Simulation summary

K₄ZnBiAs [No. 160] ((101̄0) plane strained biaxially by -0.5%) was studied in PET-OMAD-S (machine-learned potential) (remark: without LO-TO splitting), where its highest optical phonon frequency at Γ equals 304 cm⁻¹. ZnSiO₃ [No. 44] was studied in mBJ, where its calculated min. direct gap equals 4.142 eV. Within PBE, WTi₃Si₄ [No. 25] ((001) plane strained biaxially by +0.5%) is found to have an electronic DOS in a window of about ±0.2 eV centered on the Fermi energy of 0.495 states/eV per atom, a strain energy per atom of 0.520 meV atom⁻¹ and an average in-plane normal stress (+ tensile, − compressive) of 1.459 GPa. Within revPBE, fcc Cu ((001) plane strained biaxially by -1%) (remark: doubtful: the differences between the cells may be largely numerical noise or rounding) is found to have an electronic DOS in a window of about ±0.2 eV centered on the Fermi energy of 0.294 states/eV per atom. 211 MAX phase Nb₂AlC ((0001) plane strained biaxially by +1.5%) was studied in PBE, where its calculated band gap equals 0.00 eV. Measurements on unstrained Nb2AlC (MAX phase, P63/mmc) find a band gap of 0 eV (a metal, no gap). Within PBE, RuRhNiAl3 [P4mm] is found to have a c-axis resistivity–mean free path product of 25.82 10⁻¹⁶ Ω m². HInO2 [Pmn21] was studied in WC, where its calculated band gap equals 1.98 eV. Experimentally, it has an optical gap of 3.7 eV (at an unstated temperature, by diffuse reflectance, on a powder). rhombohedral KNbO3 [R3m] was studied in GW (G0W0@PBE), where its calculated band gap equals 3.86 eV. WReCo₂P₂ [No. 31] was studied in PET-OMat-S (machine-learned potential), where its enthalpy of formation equals -0.40 eV atom⁻¹. Within LDA, VSnS₄ [No. 164] (+2% strain along [11̄00], no Poisson relaxation) is found to have an electronic DOS in a window of about ±0.2 eV centered on the Fermi energy of 0.361 states/eV per atom, a spin polarization near EF of 81.81 %, a highest spin magnetic moment among all atomic sites of 1.301 Bohr magnetons, a strain energy per atom of 3.656 meV atom⁻¹ and a stress along the uniaxial loading direction (positive for tension) of 2.748 GPa. Within HSE06@PBE, a two-dimensional (2D) nanosheet of BiSbSe₃ (-2% uniaxial strain along the shortest lattice vector) is found to have a calculated band gap of 1.13 eV. Within PBEsol, IrRh2NiAl4 [Pmm2] is found to have a volume of 12.9 Å³/atom. Within PBEsol, Al₂TaNbO₈ [No. 30] ((100) plane strained biaxially by +1.5%) is found to have a calculated min. direct gap of 3.022 eV. Within PBE+D3(BJ), TaMoSe₃Te [No. 156] is found to have an enthalpy of formation of -0.58 eV atom⁻¹. Within PBE, YScSi2O7 [C2] (-0.75% biaxial strain in the (001) plane) is found to have a lattice parameter a of 6.700 Å, a lattice parameter b of 8.710 Å, a unit-cell parameter c of 4.768 Å, a mass density of 3.681 g/cm³, an average nearest-neighbour interatomic distance of 1.738 Å and a d_min(Sc–first shell) of 2.115 Å. bixbyite In₂O₃ [No. 206] was studied in SevenNet-0 (machine-learned potential), where its enthalpy of formation equals -1.63 eV atom⁻¹. As measured, In2O3 (Ia-3) has a formation enthalpy of -926 kJ/mol, or -1.92 eV/atom (bixbyite).